Calculations on ordered MoSe1.5Te0.5 [P3m1] ((0001) plane strained biaxially by +2.4%) with PBE+D3(BJ) yield a volume of 21.6 Å³ per atom.
With WC, we obtain for a two-dimensional structure of AgCrP2Se6 (in-plane uniaxial ε = +3.6%, ⊥ shortest lattice translation) an ionization potential of 5.43 eV.
Calculations on Na6CdBr8 [Fm-3m] (lattice fixed to that of Na6CdCl8) with revPBE yield a computed smallest direct gap of 3.512 eV.
With DFT-PBE, we obtain for ordered W0.8Mo0.2 [I4/m] a lattice constant a of 7.114 Å, a lattice constant c of 3.180 Å, a density of 17.16 g/cm³ and a mean distance to the nearest neighbour of 2.753 Å.
With PET-OMAD-S+D3(BJ) (machine-learned potential), we obtain for CsLuS2 [P63/mmc] ((0001) plane strained biaxially by +1.5%) a volume of 26.1 Å³ per atom.
With EAM (force field), we obtain for Al2Mo [P-3m1] (remark: doubtful) a lowest optical phonon at the zone centre (negative if imaginary) of 106.5 cm⁻¹.
With PBE0, we obtain for InS [C2/m] a computed smallest direct gap of 2.750 eV. As measured, InS (orthorhombic, Pnnm) has a smallest direct gap of 2.58 eV (single crystal, 10 K, optical absorption).
Calculations on Pt3N [P6322] with PET-OMat-S (machine-learned potential) yield a bulk modulus of 217 GPa.
With DFT-PBE, we obtain for CdIn2Se2Te2 [C2] (+1.5% strain applied along the [100] axis) a lattice constant a of 8.783 Å, a lattice constant b of 12.01 Å, a lattice constant c of 6.241 Å, a density of 5.296 g/cm³, a mean distance to the nearest neighbour of 2.712 Å and a shortest distance from Te to its first shell of neighbours of 2.823 Å.
With DFT-PBEsol, we obtain for SnCO4 [P2] a density of 5.063 g/cm³, a mean distance to the nearest neighbour of 1.528 Å, a lattice constant a of 5.168 Å, a lattice constant b of 4.172 Å, a lattice constant c of 8.890 Å and a β of the conventional cell of 91.88 °.
With rev-vdW-DF2, we obtain for PdWTe4 [P-3m1] a density of 8.370 g/cm³, a mean distance to the nearest neighbour of 2.736 Å, a lattice constant a of 3.708 Å, a lattice constant c of 13.34 Å and a mean distance from the W site to its 6 nearest neighbours of 2.771 Å.
With PET-OMAD-S (machine-learned potential), we obtain for In2Al2N3P [Pmm2] (+0.75% biaxial strain in the (001) plane) an energy relative to the unstrained cell of 0.741 meV/atom and a mean in-plane stress, positive in tension of 1.059 GPa.
Calculations on Li4BaEu2Pb8 [C2/m] with PBE+U yield an energy of formation of -0.36 eV per atom.
With DFT (r2SCAN), we obtain for TaVCo6 [P-6m2] (at a pressure of 12 GPa) a change in volume of -3.982 %.
Calculations on La3Sc [Imm2] with SCAN (remark: doubtful: the average over energy may be far from the value at the Fermi level itself, and can even change the other way) yield a density of states within about 0.2 eV of the Fermi level of 1.639 states/eV per atom.
Calculations on Pb2RuNbO6 [P4/mmm] ((001) plane strained biaxially by -2%) with DFT-PBE yield a net moment of 0.11 μB per atom.
With GW (G0W0@PBE), we obtain for Y2O2Se [I4/mmm] a computed smallest direct gap of 3.775 eV.
Calculations on TiWTe8 [P422] (+2.4% biaxial strain parallel to (001), zero out-of-plane strain) with MACE-MPA-0 (machine-learned potential) yield an energy relative to the unstrained cell of 9.656 meV/atom and a mean in-plane stress, positive in tension of 1.991 GPa.
With MACE-MPA-0 (machine-learned potential), we obtain for TlPbI2Br [P4/mmm] a volume of 47.8 Å³ per atom.
With revTPSS, we obtain for LiGaS2 (lithium gallium sulfide) [R3m] a computed smallest direct gap of 0.913 eV. Experimentally, LiGaS2 (Pna21) has a band gap of 3.93 eV (300 K, optical absorption).
Calculations on Li4WO4 [I4/mmm] with DFT (LDA) yield a volume of 10.2 Å³ per atom.
With DFT (LDA), we obtain for rutile germania [P42/mnm] (at a pressure of 7.5 GPa) a computed smallest direct gap of 2.081 eV. When GeO2 (rutile, P42/mnm) at ambient pressure is measured, the band gap is 4.6 eV (single crystal, spectroscopic ellipsometry).
With MACE-MPA-0+D3(BJ) (machine-learned potential), we obtain for CuTaO3 [R-3c] a shear modulus (Hill average) of 69.66 GPa, a Young's modulus (Hill average) of 188.7 GPa, a highest zone-centre vibration of the computed cell of 830.4 cm⁻¹, a Poisson's ratio (Hill average) of 0.354, a longitudinal speed of sound in a polycrystal of 5.961 km/s and a transverse speed of sound in a polycrystal of 2.832 km/s.
Calculations on B4N3As [P3m1] with DFT (LDA) yield an energy of formation of -0.64 eV per atom.